* Pb7MgSeS7 (space group Cm, monoclinic): PBEsol volume per atom 25.1 A^3/atom
* ilmenite-type MgGeO3 (space group R-3): r²SCAN+D3(BJ) calculated largest eigenvalue gap in the neighborhood of the Fermi level 4.956 eV, calculated electronic gap between occupied and empty levels 4.956 eV [experiment: MgGeO3 (Pbca): optical gap = 5.68 eV (polycrystal, 295 K, diffuse reflectance)]
* Mn2La3N5(010) slab (space group Immm, orthorhombic), slab thickness = 5.6 Å: r²SCAN (remark: not the ground state; doubtful) work function Φ 3.10 eV
* MnCuRbTe2 (space group Imm2, orthorhombic), neutral tellurium-on-manganese antisite, 30-atom simulation cell: vdW-DF-cx total spin magnetic moment of the cell 5 Bohr magnetons, largest on-site spin moment 4.038 Bohr magnetons
* Cu3NiAl6 (space group Amm2): PBEsol DOS within ~0.4 eV of EF 0.382 states/eV per atom, frequency of the highest optical mode at Γ in the computed cell 352.9 cm^-1
* AuNb(100) slab (space group Cmme, orthorhombic), slab thickness = 3.6 Å: HSE06 calculated bandgap energy 0.00 eV
* AlInLi2Se4 (space group I-42m, tetragonal), neutral lithium vacancy, 40-atom simulation cell: r²SCAN total spin magnetic moment of the cell 1 Bohr magnetons, largest on-site spin moment 0.118 Bohr magnetons
* GaAuNi2 (space group P4/mmm, tetragonal), neutral gold-on-nickel antisite, 32-atom simulation cell: r²SCAN avg. 1NN radial relaxation around the defect (+ outward, − inward) 0.073 Å, greatest distance moved by any host atom 0.107 Å
* BiUTe (space group P4/nmm, tetragonal): HSE06 largest on-site spin moment 2.720 Bohr magnetons
* GaInTe3(010) slab (space group P21/c, monoclinic), slab thickness = 8.1 Å: HSE06 mean nearest-neighbour (NN) spacing 2.619 Å, film thickness measured between the outermost atomic centers 7.281 Å, minimum distance between any two atoms 2.510 Å
* Rh5Cr(010) slab (space group Cmmm, orthorhombic), slab thickness = 22.4 Å: PBEsol DOS within ~0.2 eV of EF 1.073 states/eV per atom, spin polarization near the Fermi level 20.58 %, largest on-site spin moment 1.269 Bohr magnetons
* Ag2SrTe2 (space group I4/mmm, tetragonal), neutral silver vacancy, 25-atom simulation cell: PBEsol calculated largest eigenvalue gap in the neighborhood of the Fermi level 0.594 eV, calculated electronic gap between occupied and empty levels 0.000 eV